First-principles data

Mg3ZnO4 (P4/mmm), at 5 GPa by DFT-PBEsol (remark: without LO-TO splitting) → highest-frequency Γ mode without LO–TO splitting 619 cm-1
manganese monoselenide (P6_3/mmc) by DFT-PBEsol (remark: without LO-TO splitting) → highest-frequency Γ mode without LO–TO splitting 194 cm-1
hexagonal-diamond germanium, +2.4% uniaxial strain along [11-20], other dimensions held by DFT-r2SCAN (remark: without LO-TO splitting) → highest-frequency Γ mode without LO–TO splitting 294 cm-1; vs experiment: unstrained Ge (4-layer polytype, P63/mmc): highest zone-centre phonon = 299 cm⁻¹ (powder, Raman)
Al4P3Sb (Cm) by DFT-r2SCAN (remark: without LO-TO splitting) → highest-frequency Γ mode without LO–TO splitting 436 cm-1
NiCuZn2 (Pmmm), -1.2% biaxial strain in the (010) plane by PET-OMat-S (machine-learned potential) (remark: without LO-TO splitting) → highest-frequency Γ mode without LO–TO splitting 232 cm-1
AgZnH2 (P4/mmm) by PET-OMAD-S (machine-learned potential) (remark: without LO-TO splitting) → highest-frequency Γ mode without LO–TO splitting 1783 cm-1
YSc2In3N6 (P3m1) by PET-OMAD-S (machine-learned potential) (remark: without LO-TO splitting) → highest-frequency Γ mode without LO–TO splitting 605 cm-1
InAl3O6 (R3) by DFT-PBEsol (remark: without LO-TO splitting) → highest-frequency Γ mode without LO–TO splitting 702 cm-1
CdHgSeTe (R3m), on the lattice of MgHgSeTe by DFT-PBEsol (remark: without LO-TO splitting) → highest-frequency Γ mode without LO–TO splitting 169 cm-1
ThNi2Ge2 (I4/mmm) by DFT-r2SCAN (remark: without LO-TO splitting) → highest-frequency Γ mode without LO–TO splitting 249 cm-1
PbAl2HfO6 (P4/mmm), at 6 GPa by PET-OMAD-S (machine-learned potential) (remark: without LO-TO splitting) → highest-frequency Γ mode without LO–TO splitting 872 cm-1
double perovskite Ba2ScNbO6 (Fm-3m) by SevenNet-0+D3(BJ) (machine-learned potential) (remark: without LO-TO splitting) → highest-frequency Γ mode without LO–TO splitting 772 cm-1
ZrTiN2 (P4/mmm), at 1.5 GPa by PET-OMAD-S (machine-learned potential) (remark: without LO-TO splitting) → highest-frequency Γ mode without LO–TO splitting 584 cm-1
LiPdGa2 (Fm-3m), +1.6% biaxial strain in the (001) plane by DFT-r2SCAN (remark: without LO-TO splitting) → highest-frequency Γ mode without LO–TO splitting 357 cm-1
anatase titanium(IV) oxide (I4_1/amd), -2% biaxial strain in the (110) plane by GFN1-xTB (tight binding) (remark: without LO-TO splitting) → highest-frequency Γ mode without LO–TO splitting 573 cm-1; vs experiment: unstrained TiO2 (anatase, I41/amd): highest zone-centre phonon = 639 cm⁻¹ (powder, Raman)
boron nitride (P-6m2) by r2SCAN+rVV10 (remark: without LO-TO splitting) → highest-frequency Γ mode without LO–TO splitting 1367 cm-1; vs experiment: BN (hexagonal, P63/mmc): highest zone-centre phonon = 1370 cm⁻¹ (Lorentz oscillator parameters from literature infrared data)